First-principles data

LiVS₂ (No. 194) by r²SCAN => shear elastic modulus 52 GPa, E 122 GPa
ordered K₁.₅Na₁.₅ScIn₂O₆ (No. 12) by HSEsol => calculated smallest direct gap 4.50 eV, ρ_calc 5.00 g/cc, energy above the convex hull of competing phases 27 meV atom⁻¹
PrRe₂Al₂C (No. 123) by r²SCAN => E_f -0.3 eV/atom
B2 CuZn by r²SCAN+rVV10 => shear elastic modulus 42 GPa, E 115 GPa; vs measured: shear modulus 36.9 GPa (298 K, Hill average of single-crystal elastic constants, ultrasonic); CuZn (bcc): Young's modulus 98.067 GPa (polycrystal)
BeMoO₄ (No. 152) by G0W0@r²SCAN (with r²SCAN's spin-orbit coupling added) => calculated lowest direct G₀W₀ quasiparticle gap including SOC 6.94 eV, calculated G₀W₀+SOC gap difference Eg(direct) − Eg(fundamental) 0.00 eV
TaBe₃(112̄6) slab (No. 166) by r²SCAN => surface energy σ 3.0 J m-2
WC-type MoN by r²SCAN => mean atomic volume 10 Å3/atom; vs measured: MoN (P63mc): volume 10.01 Å³/atom (diffraction)
Ga₃N₂O₂F₁₁ (No. 12) by HSE06 => calculated E_gap 5.3 eV
OsW₂Te₄ (No. 2) by r²SCAN+rVV10 => calculated E_gap 0.4 eV
Y₅RhAu₉ (No. 107) by r²SCAN => bulk modulus B0 110 GPa
zinc-blende GaAs by DD-r²SCANH with spin-orbit coupling => calculated E_gap 1.3 eV; vs measured: band gap 1.42 eV (zincblende, 300 K, spectroscopic ellipsometry)
Sr5CaSn2Se4S4 (Cm) by HSE06 => calculated E_gap 0.9 eV
ordered Sn₀.₈₇₅Ge₀.₁₂₅O₂ (No. 71) by HSE06 => calculated E_gap 2.9 eV
Ba₃SnO (No. 74) by r²SCAN => mean atomic volume 33 Å3/atom; vs measured: Ba3SnO (Pm-3m): volume 32.34 Å³/atom (diffraction)
Mg₂Ga₂TeSeBr₄ (No. 160) by r²SCAN+rVV10 => magnetic moment 0.0 Bohr magnetons per atom
YZr₂N₃(110) slab (No. 123) by r²SCAN => vacuum work function 1.9 eV
CaPr2ErZn2 (P4/mmm) by r²SCAN (remark: 4f levels left out) => calculated E_gap 0.0 eV
BaRu₃O₆(001) slab (No. 63) by r²SCAN => ionization energy 1.1 eV
Th₂ScH₆ (No. 71) by r²SCAN => mean atomic volume 12 Å3/atom
Zn₂W₃O₈ (No. 198), temperature: 300, grain: 50 by Boltzmann equation in PET-MAD, on a structure that the potential relaxed and DFT didn't => relative coherence contribution to the lattice thermal conductivity at 300 K (BTE, machine-learned potential) 4.17 %, four-phonon scattering rate normalized to the total rate for heat-carrying phonons at 300 K (BTE with MLP force constants) 5.6 %, MLIP-BTE mean free path Λ50 at 50% thermal conductivity accumulation at 300 K 131.1 nm, lattice thermal conductivity κa at 300 K (Boltzmann transport, ML potential) 7.12 W m⁻¹ K⁻¹, κph,b (300 K, MLIP + BTE) 7.12 W m⁻¹ K⁻¹, c-axis phonon thermal conductivity κph at T = 300 K (Boltzmann transport equation, MLFF) 7.12 W m⁻¹ K⁻¹
Sc4Se3S (R-3m), spin-orbit: if heavy by anisotropic Eliashberg theory in r²SCAN => anisotropic Eliashberg Tc (r2SCAN, with any spin-orbit correction) 3.3 K
Rb₃Sb₂Br₉ (No. 165) by r²SCAN+rVV10 => magnetic moment 0.0 Bohr magnetons per atom
LiTi₃Pt₂O (No. 227) by r²SCAN => rms group velocity of electrons at the Fermi energy 1.72 10⁵ m/s, plasma frequency along the a axis 2.12 eV, Drude plasma frequency for E ∥ b 2.12 eV, plasma frequency for light polarized along c 2.12 eV
Sr₄Ga₁₀Ge₁₃(100) slab (No. 217) by r²SCAN => surface energy σ 0.8 J m-2
osarsite (OsAsS) by Boltzmann equation in r²SCAN+rVV10 => proportion of κL due to wave-like phonon tunnelling at 300 K (Boltzmann equation, r2SCAN) 0.27 %, κph anisotropy ratio (max/min, 300 K, r2SCAN-BTE) 1.19, lattice contribution to the thermal conductivity along the least conducting axis at 300 K, calculated by solving the BTE with the r²SCAN functional 29.92 W m⁻¹ K⁻¹, average relative linewidth ⟨Γ/ω⟩ at 300 K from the r2SCAN phonon Boltzmann equation 0.23 %, average κ_lat (r2SCAN+vdW, 300 K) 32.9 W m⁻¹ K⁻¹
TaW₂ (No. 69) by r²SCAN => bulk modulus B0 278 GPa
BaZn₂N₂ (No. 141) by r²SCAN => magnetic moment 0.0 Bohr magnetons per atom
Ag₂MgGeSe₄ (No. 121), temperature: 900, bands: hse06, carriers: holes, doping: 19 by strained cells' stresses (r²SCAN) => longitudinal modulus used as AMSET input 71 GPa
CuSi2O5 (Pnnm) by r²SCAN => ρ_calc 3.06 g/cc, energy above the convex hull of competing phases 49 meV atom⁻¹, atomisation energy per atom 5.84 eV/atom
Mg2TiNi2 (P-3m1) by r²SCAN => magnetic moment 0.0 Bohr magnetons per atom
LaRuIrB₂ (No. 22) by r²SCAN => mean atomic volume 15 Å3/atom
Ba₂Pr₃As₄Br (No. 166) by r²SCAN+rVV10 => shear elastic modulus 32 GPa, E 79 GPa